Calculated properties

## Hg3Se2Te in Imm2, (010) face, 20.4 Å thick film
PBE results
surface energy: 0.15 J m-2

## Ba2AgSb in Fm-3m
PBE results
a-axis length: 8.350 Å
volumetric mass density: 5.754 g/cm3
average nearest-neighbour interatomic distance: 3.616 Å
minimum atomic pair distance r_min: 3.616 Å

## VWN2 in Imm2
LAK results
near-Fermi-level density of states (DOS, window half-width ≈ 0.4 eV): 0.476 states/eV per atom

## CeCuBi in F-43m
PBE results
a-axis length: 6.759 Å
volumetric mass density: 8.876 g/cm3
average nearest-neighbour interatomic distance: 2.927 Å
minimum atomic pair distance r_min: 2.927 Å

## WNbSi4 in C2/m, neutral antisite Si on the W sublattice, 36-site supercell, all Δμ = 0 relative to the elemental phases
PBEsol results
remark: doubtful: it includes the strain energy of another functional's geometry
defect formation enthalpy ΔHf: 3.37 eV

## ordered InP0.2As0.8 in Cm
r²SCAN results
a-axis length: 14.23 Å
b lattice parameter: 4.294 Å
length of lattice vector c: 10.51 Å
β angle of the conventional unit cell: 119.5 degrees

## LiCuAg6O4 in C2
PBE results
a-axis length: 8.546 Å
b lattice parameter: 9.753 Å
length of lattice vector c: 5.846 Å

## BiRuO3 in R3c
PBE results
volume: 12.3 Å3/atom

## NiFe in C2/m, (100) face, 12.3 Å thick film
PET-OMat-S (machine-learned potential) results
surface energy: 2.05 J m-2

## AlAs, (10-10)-oriented slab, t ≈ 14 Å, outermost As atoms replaced with Sb
LDA results
average nearest-neighbour interatomic distance: 2.449 Å
thickness between the outermost atoms: 12.60 Å
shortest interatomic distance between a substituted site and the remainder of the film: 2.537 Å

## NbSSe, Te-for-Se substitution in a sheet, substitution level 1/12
PBEsol results
remark: doubtful: the average over energy may be far from the value at the Fermi level itself, and can even change the other way
near-Fermi-level density of states (DOS, window half-width ≈ 0.4 eV): 0.676 states/eV per atom

## Mo2S2SeTe in Cm, freestanding sheet, 1-layer
HSE06@PBE results
calculated energy gap: 1.95 eV

## GaAlNAs in R3m
r²SCAN results
volume: 16.6 Å3/atom

## TiIrSi2 in Pmn2_1, (100) face, 5.9 Å thick film
PBE results
work function: 4.63 eV

## HfWN2 in P-6m2, neutral C interstitial, 36-atom cell
PBE results
maximum displacement of a host atom from its unrelaxed position: 0.828 Å

## ordered Sc0.5In0.5N in P2/m, S-for-N substitution (site 3 of 4), substitution level 1/12
SevenNet-0 (machine-learned potential) results
ΔE_sub: 1.23 eV

## TiNbGe2 in Cmmm, (010) face, 7.0 Å thick film
PBEsol results
work function: 4.03 eV

## LiInTe2 in P3m1
PET-OMat-S+D3(BJ) (machine-learned potential) results
volume: 31.8 Å3/atom

## Ge2ZrTiO6 in I4mm
rSCAN results
E_form: -2.40 eV atom⁻¹

## Al2NP in R3m, Ge substituting for P, 1 in 7
PBE+D3(BJ) results
a-axis length: 3.442 Å
length of lattice vector c: 17.75 Å
average of the 4 shortest interatomic distances from the doping site: 2.413 Å
relative variation of the volume per atom: -1.716 %

## Bi3SbSe2Te4 in Cm
HSEsol results
calculated lowest direct bandgap: 0.532 eV

## MgSiN2 in P3m1, (11-20) surface, 7.8 Å film
PBE results
E_vac − E_CBM: 3.12 eV

## zinc-blende CdTe in F-43m, (110) face, 6.9 Å thick film
PBEsol results
ionisation energy: 5.25 eV
observed: ionisation energy 5.8 eV ((110) face)

## α-PbO2-type SnO2, (001) face, 10.5 Å thick film
HSE06@PBE results
calculated lowest direct bandgap: 2.143 eV
observed: SnO2 (Pbcn): band gap 3.74 eV (film, optical transmission)

## Pt3S2Se4 in P-3m1, Ga-for-Pt substitution (next to 6 Se), substitution level 1/12
PBE+D3(BJ) results
near-Fermi-level density of states (DOS, window half-width ≈ 0.4 eV): 0.201 states/eV per atom

## PbHgS2 in R3m, neutral vacant Hg site, 28-site supercell, all Δμ = 0 relative to the elemental phases
PET-OMat-S (machine-learned potential) results
defect formation enthalpy ΔHf: 1.91 eV

## naquite (FeSi), (001) face, 6.7 Å thick film
r²SCAN results
remark: doubtful
average nearest-neighbour interatomic distance: 2.280 Å
z_max − z_min of the slab's atomic positions: 5.172 Å
minimum atomic pair distance r_min: 2.263 Å

## WP, (11-20)-oriented slab, t ≈ 10 Å, outermost P atoms replaced with Sb
PBEsol results
average nearest-neighbour interatomic distance: 2.484 Å
thickness between the outermost atoms: 9.661 Å
shortest interatomic distance between a substituted site and the remainder of the film: 2.840 Å

## FeCuIr4Se8 in F-43m, neutral antisite Fe on the Ir sublattice, 28-atom supercell
HSE06 results
remark: not the ground state
net spin magnetization integrated over the cell: 11 μ_B
maximum spin magnetic moment on a single atom: 3.719 μ_B

## ordered In0.5Al0.5N in Pmc2_1, Cd-for-In substitution, biaxially strained by +0.8% in the ordered crystal's own (001) plane, 1 out of 8
PBE results
a-axis length: 3.348 Å
b lattice parameter: 5.863 Å
length of lattice vector c: 5.421 Å
average of the 4 shortest interatomic distances from the doping site: 2.268 Å
relative variation of the volume per atom: 0.413 %

## Mn2Fe3 in C2/m
SevenNet-0 (machine-learned potential) results
shear modulus (VRH average): 93.67 GPa
modulus of elasticity (Hill average): 252.6 GPa
isotropic Poisson ratio (VRH): 0.348
isotropic aggregate VP: 6.795 km s⁻¹
transverse elastic wave velocity in the polycrystal: 3.280 km s⁻¹
elastic Debye temperature θD: 500.0 K

## ordered WGe0.5Si1.5 in P4mm, (110) face, 4.6 Å thick film
MACE-MPA-0 (machine-learned potential) results
surface energy: 1.68 J m-2